Computed values

Task: estimate the PBEsol result for Cs2PdF6 (P-3m1) (at 10 GPa) (remark: without LO-TO splitting).
Answer: ω_max(Γ) 610 cm^-1

Task: estimate the PBEsol result for Hf3TiIr4 (Imm2) (-0.5% biaxial strain in the (100) plane) (remark: without LO-TO splitting).
Answer: ω_max(Γ) 239 cm^-1

Task: estimate the r2SCAN result for Cd3Hg2SeTe4 (R3m) (remark: without LO-TO splitting).
Answer: ω_max(Γ) 165 cm^-1

Task: estimate the r2SCAN result for FeB2 (Pnma) (at 20 GPa) (remark: without LO-TO splitting).
Answer: ω_max(Γ) 1005 cm^-1

Task: estimate the CHGNet 0.3.0 (machine-learned potential) result for Ti4Ni4In2BiSb (I-4) (-1.5% biaxial strain in the (001) plane) (remark: without LO-TO splitting).
Answer: ω_max(Γ) 239 cm^-1

Task: estimate the PET-OMat-S (machine-learned potential) result for ZnGa4As4S (R3m) (remark: without LO-TO splitting).
Answer: ω_max(Γ) 322 cm^-1

Task: estimate the CHGNet 0.3.0 (machine-learned potential) result for Ca2CuO3 (Immm) (remark: without LO-TO splitting).
Answer: ω_max(Γ) 600 cm^-1
When Ca2CuO3 (Immm) is measured, the highest zone-centre phonon is 670 cm⁻¹ (powder, FTIR transmission).

Q: What does PET-OMAD-S+D3(BJ) (machine-learned potential) give for In3Al3Sb2As4 (P3m1) (at 3 GPa) (remark: without LO-TO splitting)?
A: The ω_max(Γ) is 385 cm^-1.

Q: What does r2SCAN+D3(BJ)-ATM give for TlGaCl2F4 (C2/m) (remark: without LO-TO splitting)?
A: The ω_max(Γ) is 519 cm^-1.

Task: estimate the PET-OMAD-S (machine-learned potential) result for SrZnSi3 (I4mm) (remark: without LO-TO splitting).
Answer: ω_max(Γ) 351 cm^-1

Task: estimate the HSE06 result for Ba4Zr3PbO12 (Im-3m) (-1.6% uniaxial strain along [111]) (remark: without LO-TO splitting).
Answer: ω_max(Γ) 780 cm^-1

Task: estimate the PBEsol result for CoPd3 (P4/mmm) (+2% biaxial strain in the (001) plane) (remark: without LO-TO splitting).
Answer: ω_max(Γ) 244 cm^-1

Q: What does r2SCAN give for RuB2 (Pmmn) (-0.5% biaxial strain in the (100) plane) (remark: without LO-TO splitting)?
A: The ω_max(Γ) is 836 cm^-1.

Task: estimate the PBEsol result for GaSi5 (P-6m2) (remark: without LO-TO splitting).
Answer: ω_max(Γ) 288 cm^-1

Q: What does BEEF-vdW give for SnSi5 (I-4m2) (remark: without LO-TO splitting)?
A: The ω_max(Γ) is 471 cm^-1.

Q: What does HSE06 give for TaZrMn4 (F-43m) (on the lattice of HfZrMn4) (remark: doubtful; without LO-TO splitting)?
A: The ω_max(Γ) is 328 cm^-1.

Q: What does r2SCAN give for Pb3FeNb2O9 (P-3m1) (remark: without LO-TO splitting)?
A: The ω_max(Γ) is 761 cm^-1.

Task: estimate the r2SCAN result for Lu3AlN (Pm-3m) (remark: without LO-TO splitting).
Answer: ω_max(Γ) 462 cm^-1

Q: What does HSE06 give for L12 ZrAl3 (remark: without LO-TO splitting)?
A: The ω_max(Γ) is 330 cm^-1.

Task: estimate the r2SCAN result for Mg3SnTe4 (I-42m) (remark: without LO-TO splitting).
Answer: ω_max(Γ) 254 cm^-1

Q: What does PBEsol give for SnSi7 (Pmm2) (at 1.5 GPa) (remark: without LO-TO splitting)?
A: The ω_max(Γ) is 505 cm^-1.

Q: What does MACE-MPA-0 (machine-learned potential) give for Ti4AsN2S (P-6m2) (remark: without LO-TO splitting)?
A: The ω_max(Γ) is 484 cm^-1.

Q: What does PBEsol give for TiWPtAl3 (Amm2) (remark: without LO-TO splitting)?
A: The ω_max(Γ) is 374 cm^-1.

Task: estimate the LDA result for YLa2Ga3 (P4/mmm) (remark: without LO-TO splitting).
Answer: ω_max(Γ) 158 cm^-1